With PBE, we obtain for Y substituting for Mg in MgZn2O3 (I-4m2) (under -2.4% of biaxial strain in the (001) plane, 1 in 5) a computed widest DOS gap near the Fermi level E_F of 1.344 eV and a computed E_LUMO − E_HOMO of 0.000 eV. Experimentally, MgZn2O3 (alloy, P63mc) has a band gap of 3.99 eV (film, optical transmission).
With HSE06@PBE, we obtain for 3R-moly disulfide (R3m) a computed min. direct gap of 2.192 eV.